DFT results

We ran GGA-PBE on Cd2ZnTe3 [P3m1, #156] (P3m1 atomic arrangement with 17% mixed pairs) and found that its cell volume per atom is 34.0 Å^3/atom.

We ran SevenNet-l3i5 (machine-learned potential) on a two-dimensional crystal of ordered InTe0.25Se0.25S0.5 (remark: without LO-TO splitting) and found that its highest-frequency Γ mode without LO–TO splitting is 257 cm^-1.

When ordered AlTe0.5Se0.5 [R3m, #160] is calculated with PBE+D3(BJ), the E_f is -0.44 eV per atom.

Measurements on CdTe (F-43m) find a band gap of 1.44 eV. We ran HSE06@PBE on zinc-blende CdTe [F-43m] and found that its calculated VBM–CBM gap is 1.46 eV.

We ran PBE+U on Na5FeO4 [Pmmn, #59] and found that its maximum local spin moment is 4.180 μ_B.

When Zr4Mo5Fe3 [C2/m, #12] (-1% uniaxial strain parallel to [010]) is calculated with GGA-PBE, the cell volume per atom is 16.8 Å^3/atom.

When Ta2Si2CGe3 [Cmm2] (at 4 GPa) is calculated with GGA-PBEsol, the calculated VBM–CBM gap is 0.00 eV.

When CsAgO [I4/mmm, #139] (input structure in space group I-4m2) is calculated with mBJ, the calculated VBM–CBM gap is 2.59 eV.

When a two-dimensional crystal of ordered In0.5Ga0.5S (in-plane uniaxial ε = -1.5%, ⊥ shortest lattice translation) is calculated with MS2, the calculated smallest valence-to-conduction band gap at the same k-point is 2.610 eV.

In the lab, unstrained ScN (Fm-3m) shows a volume of 10.94 Å³/atom (diffraction). When rock-salt ScN (-0.75% (001) biaxial strain) is calculated with GGA-PBEsol, the cell volume per atom is 11.0 Å^3/atom.

When ordered Ga0.5Al0.5P0.75As0.25 [Amm2, #38] is calculated with HSE06@PBE, the calculated VBM–CBM gap is 2.00 eV.

As measured, AuZn (Pm-3m) has a C44 of 66.6 GPa (single crystal, 0 K, resonant ultrasound spectroscopy). When B2 AuZn [Pm-3m, #221] is calculated with r²SCAN, the C44 is 51.66 GPa and the VRH Poisson's ratio is 0.415.